Computed values

Within HSE06, samarium oxysulfide in P3̄m1 is found to have a volume of 18 Å3/atom. In the lab, Sm2O2S (P-3m1) shows a volume of 17.64 Å³/atom (diffraction).
Within PBE0, Rb₂ZnSiTe₄ in I4̄2m is found to have a lowest zone-center optical phonon frequency (negative if imaginary) of 42.58 cm⁻¹.
Hf₂ZrNbN₄ in P4mm was studied in PBEsol (remark: without LO-TO splitting), where its top zone-centre optical mode equals 606 cm⁻¹.
Within r2SCAN, TaVIr₂O₈ in Immm (+1% biaxial strain in the (001) plane) is found to have a maximum first-shell bond length around iridium of 2.024 Å and a strain perpendicular to the (001) plane of -0.396 %.
Within r2SCAN, BaScCuTe₃ in Cmcm is found to have a volume of 30 Å3/atom.
Within PET-OMat-S (machine-learned potential), Hg₃MgZn₃Se₇ in P1 is found to have a bulk elastic modulus of 47 GPa.
Within rVV10, Ba4Mg4Cu3Ag in I4mm (remark: doubtful: it includes the strain energy of another functional's geometry) is found to have a BaMgCu–BaMgAg mixing energy (P4/nmm endmembers as reference) of 3.743 meV per atom.
Zn₃Al in I4/mmm was studied in LDA, where its ab-plane ρ × λ equals 5.868 10⁻¹⁶ Ω m² and its ρλ along the c-axis equals 5.980 10⁻¹⁶ Ω m².
Ga₃Al₃P₂Sb₄ in P3m1 was studied in PBEsol (remark: without LO-TO splitting), where its top zone-centre optical mode equals 414 cm⁻¹.
Within r2SCAN, IrCu₅ in R32 is found to have a volume of 12 Å3/atom.
Within optB86b-vdW, CaZn₂AlSi in Imm2 is found to have an average DOS within approximately ±0.2 eV of the Fermi level of 0.200 states/eV per atom.
ScHfP₂ in P4/mmm was studied in r2SCAN, where its formation energy equals -1.6 eV/atom.
Pb₄C₃Ge in I4̄2m was studied in PET-MAD-S 1.6 (machine-learned potential), where its lowest zone-center optical phonon frequency (negative if imaginary) equals 54.63 cm⁻¹.
Within r2SCAN+D3(BJ), Si₂CN₄ in Aea2 is found to have an average electronic part of the relative permittivity of 3.338 and a long-wavelength index of refraction (isotropic average) of 1.827.
GaB₂N₂P in I4̄m2 (+2.4% biaxial strain in the (001) plane) was studied in PBEsol, where its lowest zone-center optical phonon frequency (negative if imaginary) equals 215.7 cm⁻¹.
Cd₂MnI₂Cl₄ in C2/m was studied in LDA (VWN), where its calculated Eg equals 1.5 eV.
Within PET-OMAD-S (machine-learned potential), Hf₂CdC in R3m is found to have a formation energy of -0.6 eV/atom.
BaLaCoO₄ in I4mm was studied in HSE06 (remark: doubtful: it relaxed to a cell whose proportions differ from the given one's by over 8%), where its formation energy equals -2.5 eV/atom.
Within B3LYP, gamma-InSe in R3m (+1.5% uniaxial strain along [1-100]) is found to have a calculated smallest direct gap of 1.218 eV. Experiment gives unstrained InSe (rhombohedral, R3m) a smallest direct gap of 1.35 eV.
Within MACE-MPA-0+D3(BJ) (machine-learned potential), Se₂S in C2 (+2.4% biaxial strain in the (010) plane) is found to have a volume of 28 Å3/atom.
Within r2SCAN, KInGe₂O₆ in C2/c is found to have an a of 10.35 Å, a unit cell dimension b of 9.528 Å, a c lattice constant of 5.636 Å, a crystallographic density Dx of 4.891 g/cm^3, a mean nearest-neighbour (NN) spacing of 1.876 Å and a ∠(a, c) of the conventional cell of 105.0 °.
Sc₄In₂C in I4/mmm (on the lattice of Sc4In2O) was studied in AM05, where its average DOS within approximately ±0.2 eV of the Fermi level equals 1.097 states/eV per atom.
Within r2SCAN, CoNi₃Cu₂In₂ in Fmmm is found to have a crystallographic density Dx of 9.368 g/cm^3, a mean nearest-neighbour (NN) spacing of 2.609 Å, an a of 7.265 Å, a unit cell dimension b of 7.491 Å, a c lattice constant of 7.710 Å and a mean separation ⟨d⟩ between nickel and its 12 closest neighbors of 2.648 Å.
CdZnIn4O8 in R3m (-0.8% biaxial strain in the (0001) plane) was studied in AM05, where its E(ε) − E(0) equals 1.264 meV per atom and its average of the two in-plane principal stresses (tension taken as positive) equals -1.883 GPa.